DFT results

When AgSbS2 (silver antimony disulfide) (R3m) is calculated with DFT (PBE), the crystallographic density D_x is 5.063 g/cm³, the avg. NN distance r_NN is 2.582 Å, the lattice parameter a is 3.949 Å, the cell length c is 21.40 Å and the average nearest-neighbor distance at the 6-coordinate Sb site is 2.799 Å. Measurements on AgSbS2 (phase not stated) find a density of 5.2 g/cm³. When NbO8RuW2 (Cmmm) is calculated with DFT (PBEsol), the crystallographic density D_x is 8.703 g/cm³, the avg. NN distance r_NN is 1.970 Å, the lattice parameter a is 6.845 Å, the lattice parameter b is 6.895 Å, the cell length c is 5.576 Å and the average nearest-neighbor distance at the 6-coordinate W site is 1.997 Å. We ran DFT (PBE) on Heusler Co2SiV and found that its crystallographic density D_x is 7.163 g/cm³, its avg. NN distance r_NN is 2.456 Å, its lattice parameter a is 5.673 Å and its average nearest-neighbor distance at the 8-coordinate V site is 2.456 Å. In experiments on it, a = 5.659 Å. We ran rev-vdW-DF2 on ZrGeO4 (zirconium orthogermanate) (P-4m2) and found that its crystallographic density D_x is 5.850 g/cm³, its avg. NN distance r_NN is 1.960 Å, its lattice parameter a is 3.455 Å, its cell length c is 5.419 Å and its average nearest-neighbor distance at the 4-coordinate Zr site is 1.991 Å. We ran DFT (PBEsol) on K2AgGaF6 (Fm-3m) and found that its crystallographic density D_x is 3.986 g/cm³ and its lattice parameter a is 8.509 Å. When Na4NBr (P-6m2) is calculated with DFT (PBE), the crystallographic density D_x is 2.237 g/cm³, the avg. NN distance r_NN is 2.649 Å, the lattice parameter a is 4.494 Å and the average nearest-neighbor distance at the 3-coordinate Br site is 2.595 Å. When Mo (molybdenum) is calculated with DFT (PBE), the crystallographic density D_x is 10.11 g/cm³, the avg. NN distance r_NN is 2.736 Å, the lattice parameter a is 3.159 Å and the average nearest-neighbor distance at the 8-coordinate Mo site is 2.736 Å. Measurements on it find a density of 10.2 g/cm³ (bc cubic, 293 K) and a = 3.147 Å (powder, 298 K, X-ray diffraction). When NiS (nickel monosulfide) (P42/m) is calculated with DFT (PBE), the crystallographic density D_x is 5.134 g/cm³, the avg. NN distance r_NN is 2.199 Å, the lattice parameter a is 6.111 Å, the cell length c is 6.288 Å and the average nearest-neighbor distance at the 4-coordinate Ni site is 2.219 Å. Experiment gives NiS (millerite, R3m) a density of 5.5 g/cm³ (given as specific gravity). We ran DFT (PBE) on Ge2LaNbO6 (Amm2) and found that its crystallographic density D_x is 4.490 g/cm³, its avg. NN distance r_NN is 1.936 Å, its lattice parameter a is 7.966 Å, its lattice parameter b is 6.771 Å, its cell length c is 6.488 Å and its average nearest-neighbor distance at the 3-coordinate Ge site is 1.998 Å. When CuPdSn8 (C222) is calculated with DFT (PBE), the crystallographic density D_x is 7.523 g/cm³, the avg. NN distance r_NN is 2.807 Å, the lattice parameter a is 6.489 Å, the lattice parameter b is 11.82 Å, the cell length c is 6.446 Å and the average nearest-neighbor distance at the 8-coordinate Cu site is 2.806 Å. We ran DFT (PBEsol) on L10 FePt (P4/mmm) and found that its crystallographic density D_x is 15.54 g/cm³, its avg. NN distance r_NN is 2.657 Å, its lattice parameter a is 2.686 Å, its cell length c is 3.717 Å and its average nearest-neighbor distance at the 12-coordinate Fe site is 2.667 Å. Experiment gives FePt (P4/mmm) a = 2.719, c = 3.722 Å (ordered FePt, small tetragonal cell). Experiment gives FePt (tetraferroplatinum, P4/mmm) a density of 15.07 g/cm³. When BCu2KN2 (I4/mmm) is calculated with DFT (LDA), the crystallographic density D_x is 5.075 g/cm³, the avg. NN distance r_NN is 1.830 Å, the lattice parameter a is 3.769 Å, the cell length c is 9.445 Å and the average nearest-neighbor distance at the 4-coordinate Cu site is 2.141 Å. We ran DFT (PBEsol) on CsCl-type ruthenium monoaluminide (under biaxial strain of +2.4% in the (001) plane) and found that its crystallographic density D_x is 7.856 g/cm³, its avg. NN distance r_NN is 2.601 Å, its shortest bond length from Al to its first coordination sphere is 2.601 Å, its distance from aluminum to the furthest atom in its first coordination sphere is 2.601 Å and its ε_⊥ (normal to the (001) plane) is -2.080 %. In the lab, unstrained RuAl (CsCl type (B2), Pm-3m) shows a density of 7.87 g/cm³ (theoretical density). We ran DFT (PBEsol) on HfO6Sr2Ti (P4/mmm) and found that its crystallographic density D_x is 6.437 g/cm³, its avg. NN distance r_NN is 2.130 Å, its lattice parameter a is 4.015 Å, its cell length c is 7.962 Å and its average nearest-neighbor distance at the 6-coordinate Hf site is 2.028 Å. We ran DFT (PBE) on Cd2MgSe3 (P63mc) and found that its crystallographic density D_x is 4.662 g/cm³, its avg. NN distance r_NN is 2.641 Å, its lattice parameter a is 4.344 Å and its cell length c is 21.19 Å. We ran rev-vdW-DF2 on Pb3Se3SnTe (P4mm) and found that its crystallographic density D_x is 7.586 g/cm³, its avg. NN distance r_NN is 3.003 Å, its lattice parameter a is 4.399 Å, its cell length c is 12.50 Å and its average nearest-neighbor distance at the 3-coordinate Pb site is 3.084 Å. When BaCaHf2O6 (P4mm) is calculated with DFT (PBE), the crystallographic density D_x is 7.232 g/cm³, the avg. NN distance r_NN is 2.177 Å, the lattice parameter a is 5.874 Å, the cell length c is 4.195 Å and the average nearest-neighbor distance at the 5-coordinate Hf site is 2.072 Å. We ran DFT (PBE) on As3AuIn3P (Amm2) and found that its crystallographic density D_x is 5.975 g/cm³, its avg. NN distance r_NN is 2.562 Å, its lattice parameter a is 4.259 Å, its lattice parameter b is 8.512 Å, its cell length c is 12.22 Å and its average nearest-neighbor distance at the 4-coordinate Au site is 2.543 Å. We ran PBE+D3(BJ) on S7SeTaW3 (P3m1) and found that its crystallographic density D_x is 7.970 g/cm³, its avg. NN distance r_NN is 2.433 Å, its lattice parameter a is 3.206 Å, its cell length c is 24.24 Å and its average nearest-neighbor distance at the 6-coordinate Ta site is 2.447 Å. When AsBaO2Ta (P4/mmm) is calculated with DFT (r2SCAN), the crystallographic density D_x is 7.853 g/cm³, the avg. NN distance r_NN is 2.365 Å, the lattice parameter a is 4.204 Å, the cell length c is 5.086 Å and the average nearest-neighbor distance at the 2-coordinate As site is 2.543 Å. When F5O7V6 (Amm2) (Amm2 ordering, 60% unlike pairs) is calculated with DFT (PBEsol), the crystallographic density D_x is 4.513 g/cm³, the avg. NN distance r_NN is 1.922 Å, the lattice parameter a is 8.721 Å, the lattice parameter b is 6.330 Å and the cell length c is 6.835 Å. We ran DFT (PBEsol) on GaN4ScY2 (R-3m) and found that its crystallographic density D_x is 5.903 g/cm³, its avg. NN distance r_NN is 2.276 Å, its lattice parameter a is 3.290 Å, its cell length c is 31.38 Å and its average nearest-neighbor distance at the 6-coordinate Ga site is 2.222 Å. When BaSrInTaO6 (F-43m) is calculated with DFT (PBE), the crystallographic density D_x is 7.087 g/cm³, the avg. NN distance r_NN is 2.205 Å, the lattice parameter a is 8.330 Å and the average nearest-neighbor distance at the 6-coordinate In site is 2.167 Å. When La2Na2O10Zr3 (I4/mmm) is calculated with DFT (r2SCAN), the crystallographic density D_x is 5.062 g/cm³, the avg. NN distance r_NN is 2.108 Å, the lattice parameter a is 4.049 Å, the cell length c is 30.31 Å and the mean radius of the first coordination shell around the zirconium site is 2.050 Å.